Calculated properties

SnZrPb2O6 (space group Amm2), at 6 GPa / PBEsol / volume: 13 Å³/atom
Co2FeSi (space group Fm-3m) / r2SCAN / volume: 11 Å³/atom
SiC (carborundum) (space group P3m1) / SevenNet-l3i5 (machine-learned potential) / volume: 10 Å³/atom; vs measured: SiC (R3m): volume = 10.35 Å³/atom (diffraction)
AlInP2 (space group P-4m2) / PBE / volume: 23 Å³/atom
MoCaS2Cl (space group I-4m2), -1.5% uniaxial strain along [100] / PET-OMAD-S (machine-learned potential) / volume: 23 Å³/atom
TiZrBa2O6 (space group P4/mmm), -0.75% biaxial strain in the (001) plane / PBE / volume: 14 Å³/atom
NbInCGe (space group R3m) / PBE / volume: 20 Å³/atom
CrTaN2 (space group P-6) / PW91 / volume: 10 Å³/atom
PtS2 (platinum disulphide) (space group P-3m1), +2% biaxial strain in the (0001) plane / LDA / volume: 17 Å³/atom; vs measured: unstrained PtS2 (P-3m1): volume = 18.26 Å³/atom (diffraction)
GeSi4 (space group R-3m) / GFN1-xTB (tight binding) / volume: 22 Å³/atom
MgB2C2 (space group Pnnm) / PBEsol / volume: 9 Å³/atom
Pb2STe (space group P4/mmm) / PBEsol / volume: 30 Å³/atom
rock-salt AgCl (space group Fm-3m) / PET-OMat-S (machine-learned potential) / volume: 22 Å³/atom; vs measured: volume = 21.33 Å³/atom (diffraction)
Mg4Cd3S4Se3 (space group R3m), -2.4% biaxial strain in the (11-20) plane / PET-OMat-S (machine-learned potential) / volume: 25 Å³/atom
L1₁-ordered CuPt, -1% biaxial strain in the (0001) plane / LDA / volume: 13 Å³/atom
MoW2ZrN4 (space group P3m1) / PET-OMAD-S (machine-learned potential) / volume: 10 Å³/atom
SnTiPb2O6 (space group P4/mmm), P4/mmm order with 33% unlike pairs / PET-MAD-S 1.6 (machine-learned potential) / volume: 13 Å³/atom
HgCs2F4 (space group I4/mmm), -3% biaxial strain in the (001) plane / WC / volume: 21 Å³/atom
Co8W2NbTi (space group P3m1), +2.25% biaxial strain in the (11-20) plane / PET-OMat-S (machine-learned potential) / volume: 13 Å³/atom
Fe4GeSi3 (space group R3), +1% biaxial strain in the (0001) plane / MACE-MPA-0 (machine-learned potential) / volume: 11 Å³/atom
SnZrS3Se (space group P3m1), -3.6% biaxial strain in the (0001) plane / PBE+D3(BJ) / volume: 22 Å³/atom
YSc2In2N5 (space group I4/mmm) / PBEsol / volume: 12 Å³/atom
L10 GaTi, -1.2% uniaxial strain along [001] / PBE / volume: 16 Å³/atom
zincite (zinc monoxide) / SevenNet-l3i5 (machine-learned potential) / volume: 12 Å³/atom; vs measured: volume = 11.80 Å³/atom (diffraction)